DFT results

Q: What does DFT (r2SCAN) give for monoclinic K₄LiCuAsSb [No. 8]?
A: The calculated bandgap is 1.40 eV.

Q: What does r2SCANh give for cubic LiHfIrSi [No. 216]?
A: The calculated bandgap is 2.55 eV.

Q: What does DFT (PBEsol) give for rhombohedral InGa₃N₄ [No. 160]?
A: The calculated bandgap is 0.55 eV.
Experiment gives In0.25Ga0.75N (alloy, wurtzite, P63mc) a band gap of 2.71 eV (film, spectroscopic ellipsometry).

Task: estimate the PBEsol+D3(BJ) result for monoclinic AlI₂Br [No. 12].
Answer: calculated bandgap 3.29 eV

Q: What does DD-RSH-CAM give for monoclinic C₄S₆ [No. 14]?
A: The calculated bandgap is 3.32 eV.

Task: estimate the DFT (PBEsol) result for Al2Ti2O7 [C2/c] (+2.25% uniaxial strain along [001], other dimensions held).
Answer: calculated bandgap 3.54 eV

Task: estimate the hybrid DFT (HSE06) result for ZrNb [Pmm2].
Answer: calculated bandgap 0.00 eV

Task: estimate the HSE06@PBE result for an atomically thin sheet of InSbGeTe₄.
Answer: calculated bandgap 0.69 eV

Task: estimate the TASK result for monoclinic Te₂I (ditellurium iodide) [No. 12].
Answer: calculated bandgap 0.67 eV
In experiments on Te2I (phase not stated), the band gap is 0.69 eV (single crystal, thermal gap from conductivity, electrical conductivity vs temperature).

Task: estimate the HISS+SOC result for Rb2TiWN4 [I-4] (+1% biaxial strain in the (001) plane).
Answer: calculated bandgap 3.20 eV

Task: estimate the DFT (PBEsol) result for trigonal Mo₃Co₄Sn₂ [No. 164].
Answer: calculated bandgap 0.00 eV

Task: estimate the DFT (PBEsol) result for cubic Pt₃Al [No. 221] ((111) in-plane biaxial strain of -2%).
Answer: calculated bandgap 0.00 eV